Simulation summary

compound & symmetry & system & lab value & functional & remark & result \\
\hline
orthorhombic lead(II) chloride & - & (001) plane strained biaxially by +1.5% & PbCl2 (Pnma): a = 7.608, b = 4.525, c = 9.03 Å (diffraction, on the paper's own axes); unstrained PbCl2 (cotunnite, Pnma): density = 5.85 g/cm³ & r2SCAN & - & length of lattice vector a 7.774 angstrom; b-axis length 4.618 angstrom; lattice parameter c 9.044 angstrom; volumetric mass density 5.689 g/cm³; average nearest-neighbour interatomic distance 2.843 angstrom; shortest bond length from Pb to its first coordination sphere 2.811 angstrom \\
MoS4W & P-6m2 & (0001) plane strained biaxially by +1% & - & rev-vdW-DF2 & - & E_strained − E_unstrained 3.251 meV per atom; mean biaxial stress (tension positive) 2.798 GPa \\
HfTiO4 & Cm & -1% uniaxial strain along [010] & unstrained HfTiO4 (Pbcn): density = 7.21 g/cm³ & PBE & - & length of lattice vector a 12.93 angstrom; b-axis length 3.856 angstrom; lattice parameter c 6.835 angstrom; volumetric mass density 5.933 g/cm³; average nearest-neighbour interatomic distance 1.913 angstrom; shortest bond length from O to its first coordination sphere 1.738 angstrom \\
As2Cu3K3 & R-3m & (0001) plane strained biaxially by +1.5% & - & r2SCAN & - & out-of-plane strain normal to (0001) -1.097 % \\
rock-salt BaS & Fm-3m & +0.5% biaxial strain in the (001) plane & unstrained BaS (Fm-3m): band gap = 4.0 eV & HSE06@PBE & - & calculated E_g 3.05 eV \\
bismuth(III) selenide & - & sheet & - & PBEsol & - & electron band mass 0.14 m_e \\
HgMgSeTe & Pmm2 & - & - & PBE+D3 & without LO-TO splitting & highest optical phonon frequency at Γ 281 cm^-1 \\
MgHgTe2 & Imma & - & - & r2SCAN & - & cell volume per atom 28.1 Å³ per atom \\
MoSe2Te2W & P-6m2 & +2% strain applied along the [11-20] axis & - & HSE06@PBE & - & calculated minimum direct energy gap 1.219 eV \\
indium monosulfide & C2/m & - & InS (orthorhombic, Pnnm): electron mass = 0.4 m_e & rSCAN & - & electron band mass 0.27 m_e \\
LiVF4 & I41md & - & - & PBE & doubtful & electronic DOS in a window of about ±0.4 eV centered on the Fermi energy 0.506 states/eV per atom; spin polarisation near the Fermi level 100 % \\
O4TiV & Cmmm & - & - & PBEsol & doubtful: it includes the strain energy of another functional's geometry & formation energy from the elements -2.73 eV per atom \\
GeMg2N4Si & Pc & [100] axis strained by +1.6%, remaining dimensions unchanged & - & PET-MAD-S 1.6+D3(BJ) (machine-learned potential) & - & E_strained − E_unstrained 2.689 meV per atom; uniaxial tensile stress (negative in compression) 4.897 GPa \\
lutetium tantalate & P-4m2 & - & - & PBE & doubtful & average nearest-neighbour interatomic distance 2.077 angstrom; average distance from the Lu site to its 4 nearest neighbors 2.137 angstrom \\
violarite (FeNi2S4) & Fd-3m & (110) plane strained biaxially by -0.5% & - & PET-MAD-S 1.6 (machine-learned potential) & - & E_strained − E_unstrained 0.501 meV per atom; mean biaxial stress (tension positive) -1.140 GPa \\
CuMnO2 & P-1 & - & - & PBEsol & - & maximum first-shell Cu–neighbour separation r_max 1.824 angstrom \\
GeMoSi & I4mm & - & - & r2SCAN & - & cell volume per atom 14.2 Å³ per atom \\
Si4Ti2W3 & C2/m & - & - & MACE-MPA-0 (machine-learned potential) & - & G_Hill 68.99 GPa; VRH-averaged elastic modulus E 187.1 GPa; ν_H 0.356; longitudinal sound speed in the polycrystalline material 5.644 km/s; polycrystalline shear wave velocity 2.670 km/s; Debye temperature (elastic) 367.0 K \\
CuFI2V & C2/m & 3 GPa & - & SevenNet-l3i5 (machine-learned potential) & - & cell volume per atom 22.5 Å³ per atom \\
S3SeV2 & - & sheet, biaxially strained in plane by +1% & - & r2SCAN & - & highest spin moment of any atom 1.103 Bohr magnetons; E_strained − E_unstrained 2.329 meV per atom; mean in-plane stress (σ_xx + σ_yy)/2 (negative in compression) 1.309 N/m \\
GaVO2Se2 & P-6m2 & - & - & PBE+D3(BJ) & - & spin polarisation near the Fermi level -45.52 %; highest spin moment of any atom 0.415 Bohr magnetons \\
Ni2ZnPb & Fm-3m & - & - & PET-OMat-S (machine-learned potential) & - & formation energy from the elements 0.10 eV per atom \\
BiF6O4V3 & I4/mmm & - & - & PBE+U & - & formation energy from the elements -2.58 eV per atom \\
hcp Ir & P63/mmc & - & Ir (Fm-3m): shear modulus = 220 GPa (298 K), Poisson's ratio = 0.26; Ir (fcc, Fm-3m): Young's modulus = 538 GPa (298 K), longitudinal speed of sound = 5380 m/s (293 K), transverse speed of sound = 3050 m/s & MEAM (force field) & - & G_Hill 222.1 GPa; VRH-averaged elastic modulus E 555.4 GPa; E − E_fcc 39.87 meV per atom; ν_H 0.251; longitudinal sound speed in the polycrystalline material 5.442 km/s; polycrystalline shear wave velocity 3.139 km/s \\
Na6SiTe & Pmmm & - & - & PBEsol & - & electronic DOS in a window of about ±0.2 eV centered on the Fermi energy 0.263 states/eV per atom \\
rock-salt ScN & Fm-3m & - & formation enthalpy = -284.5 kJ/mol, or -1.474 eV/atom (single crystal, 298 K) & PBEsol & - & formation energy from the elements -2.08 eV per atom \\
zirconium diantimonide & Fddd & (100) plane strained biaxially by -0.75% & - & PBE & - & electronic DOS in a window of about ±0.2 eV centered on the Fermi energy 0.655 states/eV per atom; mean biaxial stress (tension positive) -1.283 GPa \\
Li2MoO6Zr & R3 & - & - & PBEsol & - & formation energy from the elements -2.51 eV per atom \\
GeS2Sn & R-3m & - & - & MACE-MPA-0 (machine-learned potential) & - & cell volume per atom 22.6 Å³ per atom \\
Hg2Mg5SeTe6 & Imm2 & - & - & PBE & - & formation energy from the elements -0.71 eV per atom \\
NbO4 & P4/mcc & - & - & MACE-MPA-0 (machine-learned potential) & - & cell volume per atom 11.1 Å³ per atom \\
CGeSi2 & P-4m2 & - & - & r2SCAN & - & cell volume per atom 15.1 Å³ per atom \\